We ran revPBE+D3 on YAu2 (space group I4/mmm) and found that its lattice parameter a is 3.666 Å and its c is 8.970 Å. Experimentally, YAu2 (I4/mmm) has a = 3.691, c = 8.959 Å (MoSi2 type).

When scheelite strontium tungstate (space group I4_1/a) (r2SCAN-optimized structure) is calculated with r²SCANh, the calculated E_g (direct) is 5.83 eV.

When aluminum antimonide is calculated with rev-vdW-DF2, the longitudinal acoustic velocity (v_L) is 4.65 km/s, the v_T is 2.65 km/s and the Debye temperature (Θ_D) is 281 K. Experiment gives AlSb (F-43m) a longitudinal speed of sound of 4.85 km/s (298 K), a transverse speed of sound of 2.84 km/s and a Debye temperature of 294 K.

When IrAs3 (space group Im-3) is calculated with HSE06+D3, the effective isotropic shear modulus μ is 106 GPa, the effective isotropic Young modulus Y is 263 GPa, the orientation-averaged Poisson's ratio is 0.236, the stiffness matrix element C11 is 320 GPa, the stiffness matrix element C12 is 88.8 GPa and the stiffness matrix element C13 is 88.8 GPa.

When molybdenum oxydichloride (space group C2/m) is calculated with PBE+D3, the lattice parameter a is 12.909 Å, the cell parameter along the b axis is 3.769 Å, the c is 6.507 Å and the β angle is 105.53 degrees. Experimentally, it has a = 12.721, b = 3.755, c = 6.524 Å (monoclinic NbOCl2-type layered, on the paper's own axes).

We ran vdW-DF2 on ZnB12O24H10 (space group P2_1/c) and found that its formation energy from the elements is -2.04 eV/atom.

When ZnGd2BaO5 (space group Pnma) is calculated with GGA-PBEsol, the net spin moment is 0.00 μB/atom.

When cesium silver bismuth chloride double perovskite (space group Fm-3m) is calculated with r²SCAN, the average volume per atom is 31.6 Å³ per atom. Measurements on it find a volume of 31.43 Å³/atom (293 K, diffraction).

When perovskite holmium cobaltite is calculated with DFT-LDA, the formation energy from the elements is -2.71 eV/atom.

We ran revPBE on beta-strontium cyanamide and found that its calculated E_g (direct) is 4.33 eV.

We ran MS2 on Al (space group Fm-3m) and found that its stiffness matrix element C33 is 118 GPa, its stiffness matrix element C44 is 30.9 GPa and its stiffness matrix element C66 is 30.9 GPa. Experimentally, it has a C44 of 28.3 GPa (fcc, single crystal).

When zircon-type ytterbium phosphate is calculated with rev-vdW-DF2, the formation energy from the elements is -2.86 eV/atom. In the lab, it shows a formation enthalpy of -1937 kJ/mol (powder, 298 K, oxide-melt drop solution calorimetry).

We ran r²SCAN0 on MgTe2O5 (space group Pbcn) and found that its calculated E_g (direct) is 4.35 eV.

We ran B3LYP on chalcopyrite silver indium selenide (space group I-42d) and found that its calculated E_g (direct) is 1.08 eV. As measured, it has a band gap of 1.24 eV (chalcopyrite).

When Sn2Ga2S5 (space group Pna2_1) is calculated with HSEsol, the formation energy from the elements is -0.66 eV/atom.

We ran PBE+D3 on trirutile-type magnesium tantalate and found that its calculated E_g (direct) is 3.01 eV. In experiments on it, the band gap is 4.28 eV (absorption edge in optical transmission).

We ran r²SCANh on ZrSe3 (space group P21/m) and found that its average volume per atom is 25.0 Å³ per atom. As measured, it has a volume of 23.89 Å³/atom (diffraction).

When perovskite potassium nickel trifluoride (space group Pm-3m) is calculated with PBE0 (remark: in its own antiferromagnetic order), the net spin moment is 0.00 μB/atom.

We ran revPBE+D3 on orthorhombic lead(II) chloride and found that its average volume per atom is 26.2 Å³ per atom. Experiment gives it a volume of 25.91 Å³/atom (diffraction).

When BiVO8Se2 (space group P2_1/c) is calculated with optB88-vdW, the calculated E_g (direct) is 2.41 eV.

We ran r²SCAN+rVV10 on W2YbLiO8 (space group P2/c) and found that its spin moment at the Yb site is 0.94 Bohr magnetons.

When LiGaSe2 (space group Pna21) is calculated with revPBE+D3, the calculated E_g (direct) is 2.38 eV. Measurements on it find a band gap of 3.3 eV (powder, diffuse reflectance).

When BaSO4 (space group Pnma) is calculated with GGA-PBE, the bulk modulus B_0 is 50 GPa. Experiment gives it a bulk modulus of 52.4 GPa (barite, single crystal, 298 K, Reuss value from single-crystal elastic constants).

We ran vdW-DF-cx on Sn7Ru3 (space group Im-3m) and found that its average volume per atom is 20.5 Å³ per atom. In experiments on it, the volume is 20.46 Å³/atom (293 K, diffraction).